## HfZr2Ti2N5 in R-3m, #166
PET-MAD-S 1.6 (machine-learned potential) results
remark: without LO-TO splitting
highest phonon wavenumber at q = 0 (without LO–TO splitting): 556 cm-1

## Hf2Ta3V2C7 in R3m, #160
MACE-MPA-0 (machine-learned potential) results
remark: without LO-TO splitting
highest phonon wavenumber at q = 0 (without LO–TO splitting): 690 cm-1

## InGaSeTe in R3m, #160, +1.5% (0001) biaxial strain
PBE+D4 results
remark: without LO-TO splitting
highest phonon wavenumber at q = 0 (without LO–TO splitting): 246 cm-1

## 1T-HfSe2 in P-3m1
MACE-MPA-0+D3(BJ) (machine-learned potential) results
remark: without LO-TO splitting
highest phonon wavenumber at q = 0 (without LO–TO splitting): 212 cm-1

## InGaN2 in P3m1, +1% biaxial strain in the (10-10) plane
PET-OMat-S (machine-learned potential) results
remark: without LO-TO splitting
highest phonon wavenumber at q = 0 (without LO–TO splitting): 608 cm-1

## SnSiC2 in R3m, #160, +0.8% (0001) biaxial strain
GGA-PBEsol results
remark: without LO-TO splitting
highest phonon wavenumber at q = 0 (without LO–TO splitting): 800 cm-1

## cubic SrTiO3, uniaxial strain ε = +0.8% along [111]
PET-OMAD-S (machine-learned potential) results
remark: without LO-TO splitting
highest phonon wavenumber at q = 0 (without LO–TO splitting): 521 cm-1
experimental value: unstrained SrTiO3 (cubic perovskite, Pm-3m): highest zone-centre phonon = 546 cm⁻¹ (earlier experimental reports)

## O3-NaVS2 in R-3m
PET-OMat-S (machine-learned potential) results
remark: not the ground state; without LO-TO splitting
highest phonon wavenumber at q = 0 (without LO–TO splitting): 294 cm-1

## CaTaO3 in Pm-3m, #221
GGA-PBEsol results
remark: without LO-TO splitting
highest phonon wavenumber at q = 0 (without LO–TO splitting): 684 cm-1

## MgZnSe2 in R3m, #160
GGA-PBE results
remark: without LO-TO splitting
highest phonon wavenumber at q = 0 (without LO–TO splitting): 282 cm-1

## HfVTi2O8 in Cmmm
SevenNet-l3i5 (machine-learned potential) results
remark: without LO-TO splitting
highest phonon wavenumber at q = 0 (without LO–TO splitting): 767 cm-1

## rock-salt CaSe in Fm-3m
GGA-PBE results
remark: without LO-TO splitting
highest phonon wavenumber at q = 0 (without LO–TO splitting): 170 cm-1
experimental value: highest zone-centre phonon = 168 cm⁻¹ (single crystal, infrared reflection)

## tetragonal BaTiO3, at 8 GPa
AM05 results
remark: without LO-TO splitting
highest phonon wavenumber at q = 0 (without LO–TO splitting): 506 cm-1
experimental value: BaTiO3 (tetragonal perovskite, P4mm) at ambient pressure: highest zone-centre phonon = 520 cm⁻¹ (powder, 300 K, Raman spectroscopy)

## Nb4Al3C6 in P63/mmc, #194
MACE-MPA-0 (machine-learned potential) results
remark: without LO-TO splitting
highest phonon wavenumber at q = 0 (without LO–TO splitting): 824 cm-1

## ZrWTe4 in Pc
PET-MAD-S 1.6 (machine-learned potential) results
remark: without LO-TO splitting
highest phonon wavenumber at q = 0 (without LO–TO splitting): 217 cm-1

## β-GaS, -1.5% (0001) biaxial strain
r2SCAN+D3(BJ) results
remark: without LO-TO splitting
highest phonon wavenumber at q = 0 (without LO–TO splitting): 377 cm-1
experimental value: unstrained GaS (layered hexagonal, P63/mmc): highest zone-centre phonon = 359 cm⁻¹ (Raman spectroscopy)

## RbCl in Pm-3m, +2% biaxial strain in the (111) plane
GGA-PBE results
remark: without LO-TO splitting
highest phonon wavenumber at q = 0 (without LO–TO splitting): 95 cm-1
experimental value: RbCl (Fm-3m): highest zone-centre phonon = 118 cm⁻¹ (film, far-infrared transmission)

## BiVC2 in P63mc, #186, (0001) biaxial strain, ε_∥ = +2.4%, ε_⊥ = 0
SevenNet-0+D3(BJ) (machine-learned potential) results
remark: doubtful: it relaxed to a cell whose proportions differ from the given one's by over 8%; without LO-TO splitting
highest phonon wavenumber at q = 0 (without LO–TO splitting): 777 cm-1

## 3C-SiC in F-43m, #216, +3% [110] uniaxial strain, lateral dimensions fixed
SevenNet-l3i5 (machine-learned potential) results
remark: without LO-TO splitting
highest phonon wavenumber at q = 0 (without LO–TO splitting): 680 cm-1
experimental value: unstrained SiC (3C (zinc blende), F-43m): highest zone-centre phonon = 797.5 cm⁻¹ (292 K, FTIR reflectance)

## MgCdF4 in Cmmm, -1.5% biaxial strain in the (010) plane
PET-OMAD-S (machine-learned potential) results
remark: without LO-TO splitting
highest phonon wavenumber at q = 0 (without LO–TO splitting): 510 cm-1

## rhombohedral InSe
vdW-DF2 results
remark: without LO-TO splitting
highest phonon wavenumber at q = 0 (without LO–TO splitting): 196 cm-1
experimental value: highest zone-centre phonon = 227 cm⁻¹ (gamma (layered), Raman)

## TiSi in Cmmm, #65, +1.5% (001) biaxial strain
PET-OMat-S (machine-learned potential) results
remark: without LO-TO splitting
highest phonon wavenumber at q = 0 (without LO–TO splitting): 365 cm-1

## S3MoO12 in R-3, #148
PET-OMAD-S (machine-learned potential) results
remark: without LO-TO splitting
highest phonon wavenumber at q = 0 (without LO–TO splitting): 949 cm-1

## GaAlAsSb in P3m1, #156, at 1.5 GPa
GGA-PBEsol results
remark: without LO-TO splitting
highest phonon wavenumber at q = 0 (without LO–TO splitting): 335 cm-1